{"formula": "LaRu2Ga3", "sg": "P6/mmm, No. 191", "xc": "DFT (r2SCAN)", "cell parameter a [Å]": 5.527, "c-axis lattice parameter [Å]": 4.055}
{"formula": "Rb2SnZn2Te4", "sg": "C2/m, No. 12", "case": "(010) facet, film thickness 6.7 Å", "xc": "hybrid DFT (HSE06)", "avg. NN distance rNN [Å]": 2.834, "distance between the top and bottom atomic planes of the slab [Å]": 6.894, "shortest interatomic distance d_min [Å]": 2.530}
{"formula": "chalcopyrite AgGaS2", "case": "In_Ga defect, doped with 6.25% indium", "xc": "CAM-B3LYP", "calculated maximum gap around the Fermi energy [eV]": 4.957, "calculated energy gap between occupied and unoccupied states [eV]": 4.957, "observed": "undoped AgGaS2 (I-42d): band gap = 2.73 eV (direct)"}
{"formula": "La4Br5Cl", "sg": "C2/m", "case": "(010) surface, 4.0 Å film", "xc": "hybrid DFT (HSE06)", "calculated smallest valence-to-conduction band gap at the same k-point [eV]": 0.731}
{"formula": "SrPtIn", "sg": "Pnma, No. 62", "case": "(010) facet, film thickness 9.1 Å", "xc": "DFT-PBEsol", "average DOS within approximately ±0.2 eV of the Fermi level [states/eV per atom]": 0.585}
{"formula": "HfCrAl4", "sg": "Pmma, No. 51", "case": "(001) facet, film thickness 19.7 Å", "xc": "DFT (r2SCAN)", "total magnetic moment per atom [μB/atom]": 0.37}
{"formula": "BaTaRhO6", "sg": "P312, No. 149", "xc": "HLE17", "largest atomic spin magnetic moment [μ_B]": 1.002}
{"formula": "GeS2", "sg": "Fdd2, No. 43", "case": "(100) facet, film thickness 6.4 Å", "xc": "DFT (r2SCAN)", "ionization potential (IP) [eV]": 5.80}
{"formula": "TaAu5", "sg": "P-62m, No. 189", "case": "(10-10) facet, film thickness 4.3 Å", "xc": "r2SCAN+SOC", "remark": "doubtful: it includes the strain energy of another functional's geometry", "surface energy [J m⁻²]": 1.46}
{"formula": "ZrNb3CN3", "sg": "P3m1, No. 156", "case": "(11-20) facet, film thickness 7.6 Å", "xc": "DFT (r2SCAN)", "avg. NN distance rNN [Å]": 2.109, "distance between the top and bottom atomic planes of the slab [Å]": 6.158, "shortest interatomic distance d_min [Å]": 1.964}
{"formula": "BaSe3", "sg": "Cmcm, No. 63", "case": "I_Se defect (5-fold site), site fraction 1/24", "xc": "hybrid DFT (HSE06)", "calculated maximum gap around the Fermi energy [eV]": 1.053, "calculated energy gap between occupied and unoccupied states [eV]": 0.000, "observed": "undoped BaSe3 (P-421m): band gap = 1.6 eV (powder, optical absorption edge)"}
{"formula": "BaSrCa2Sb2O", "sg": "I4mm, No. 107", "case": "(100) facet, film thickness 4.8 Å", "xc": "r2SCAN+rVV10", "surface energy [J m⁻²]": 0.85}